First-principles data

1. GeSb₂Se₄ (R-3m): PET-OMAD-S (machine-learned potential) (remark: doubtful: it relaxed to a cell whose proportions differ from the given one's by over 8%) enthalpy of formation -0.1 eV atom⁻¹
2. body-centered cubic niobium: PBEsol mean atomic volume 17 Å^3/atom; vs experimental value: volume 18.56 Å³/atom (diffraction)
3. MnP₂SnSe₄S₂, two-dimensional structure: r2SCAN harmonic average of the effective mass of holes over crystal directions 0.488 m0, maximum local spin moment 4.275 μB
4. EuY₂Se₄ (I-42d), strontium atom occupying an yttrium lattice site, sublattice concentration 1/8: PET-OMat-S (machine-learned potential) ΔE_sub -0.1 eV